Fe₂RhPt (I4/mmm) by r2SCAN -> cell volume per atom 13.7 A^3/atom
N2O4 (P21/c) by r²SCAN+rVV10 -> cell volume per atom 12.2 A^3/atom; vs observed: volume 13.54 Å³/atom (228 K, diffraction)
Pd₃Pb₂S₂ (Cmcm) by r2SCAN -> cell volume per atom 21.0 A^3/atom
Sc₄Ge₄B₃ (R3m) by r2SCAN -> cell volume per atom 15.3 A^3/atom
ordered In₀.₅Al₀.₅N (I4̄2d) by HSE06 -> cell volume per atom 12.6 A^3/atom
CaSO4 (P42/mcm) by r2SCAN -> cell volume per atom 13.3 A^3/atom; vs observed: CaSO4 (Cmcm): volume 12.63 Å³/atom (diffraction)
NaYBr₄ (I4₁/a) by optB86b-vdW -> cell volume per atom 29.3 A^3/atom
CaCoB (P4/nmm) by r²SCAN+rVV10 -> cell volume per atom 16.9 A^3/atom
Y₂Sn₅ (Pmmn) by r2SCAN -> cell volume per atom 26.5 A^3/atom
CsAgBr₃ (Pm3̄m) by r2SCAN -> cell volume per atom 31.8 A^3/atom
CsNaV₂O₆ (C2/c) by r2SCAN -> cell volume per atom 16.7 A^3/atom
Li₂SrCaF₆ (P2₁/m) by r2SCAN -> cell volume per atom 11.4 A^3/atom